Compound  Symmetry  System  Theory  Remark  Ionization energy [eV]  experimental value
GeSiO4  Pmn21  (100) surface, 5.6 Å film  DFT-PBEsol  -  8.06  -
Na5SrCaP3 (sodium strontium calcium phosphide)  I-4m2, no. 119  (100) surface, 9.9 Å film  rSCAN  -  2.47  -
WSTe  -  sheet  DFT-PBEsol  doubtful  5.73  -
Pb4TeSSe2  I4/mmm, no. 139  (100) surface, 12.3 Å film  DFT-PBEsol  -  4.30  -
zinc-blende AlAs  F-43m  (110) surface, 8.1 Å film  DFT-PBE  -  5.36  AlAs (F-43m): ionisation energy = 6 eV
Si5C  I-4m2, no. 119  (100) surface, 5.4 Å film, hydrogen-capped  DFT-PBEsol  -  4.10  -
MgZn2O3 (magnesium zinc oxide)  Cmc2_1, no. 36  (010) surface, 17.0 Å film  DFT-PBE  -  6.22  -
strontium dichloride (SrCl2)  -  (010)-cut slab, about 13 Å thick  revPBE+D3(BJ)  -  7.44  -
MoSSe  -  P substituting for S in a sheet, 8.33% P  HSE06@PBE  -  5.67  -
tungsten(IV) selenide (WSe2)  -  2D slab  HSE06@PBE  -  5.23  -
GaAl4P5 (gallium aluminum phosphide)  R3m, no. 160  (11-20) surface, 7.8 Å film  DFT-PBE  -  5.69  -
GeSb2Se4  R3m, no. 160  2D slab, 1 layer  rev-vdW-DF2  doubtful  5.04  -
CsRbAu2Se2  -  (010) film, about 11 Å thick (on the ordered crystal's own axes), with Na for the outermost Rb  DFT-PBE  -  4.25  -
AlGaNAs  P3m1, no. 156  (11-20) surface, 7.2 Å film  DFT-PBE  -  5.03  -
MgZnO2 (magnesium zinc oxide)  R3m, no. 160  (11-20) surface, 8.1 Å film  DFT-PBEsol  -  5.54  -
HfRuTiN3  Imm2  (010) surface, 8.3 Å film  DFT-PBE  -  3.60  -
HfZrSnSe6 (hafnium zirconium tin selenide)  -  2D slab  DFT-PBE  -  5.80  -
rutile hafnium dioxide  -  (001) surface, 8.0 Å film  DFT-r2SCAN  -  5.44  -
orthorhombic tin(II) selenide  Pnma, no. 62  2D slab, 3 layers  DFT-r2SCAN  -  4.64  SnSe (orthorhombic (GeS-type, Pnma)): ionisation energy = 4.92 eV ((100) face, XPS secondary cut-off)
NbMoReS6 (niobium molybdenum rhenium sulfide)  Cm, no. 8  2D slab, 3 layers  PBE0  doubtful  5.95  -
CdI2  -  sheet  rSCAN  -  6.78  -
tungsten(IV) sulfide (WS2)  -  neutral vacant W site in a sheet, 36-atom cell  DFT-PBE  -  5.52  -
Sr2HfSnO6 (strontium hafnium tin oxide)  I4/m, no. 87  (100) surface, 8.5 Å film  DFT-PBEsol  -  6.03  -
K2S3  Cmc21  (100) surface, 14.7 Å film  PBE0@PBE  -  5.76  -
Bi4S3Te3  Cm, no. 8  (010) surface, 8.4 Å film  DFT-HSE06  -  5.28  -
GaInSSe  -  2D slab  HSEsol  doubtful  6.65  -
tetragonal LaOCl  P4/nmm  (100) surface, 4.1 Å film  DFT-r2SCAN  -  7.21  -
chalcopyrite copper indium selenide  I-42d, no. 122  (110) surface, 8.2 Å film  DFT-PBEsol  -  5.05  CuInSe2 (I-42d): ionisation energy = 5.65 eV (single crystal, (011) face, photoelectron spectroscopy)
zinc-blende indium monoantimonide  -  (110) surface, 11.7 Å film  DFT-HSE06  -  4.91  ionisation energy = 4.77 eV (single crystal, (110) face, photoelectric threshold)
AlTaO4  Pbcn  (010) surface, 11.3 Å film  DFT-PBEsol  -  7.12  -
Ga3As2Sb  Imm2, no. 44  (100) surface, 8.2 Å film  DFT-PBEsol  -  4.81  -
palladium thiophosphate (Pd3P2S8)  P-3m1, no. 164  2D slab, 1 layer  vdW-DF  -  6.32  -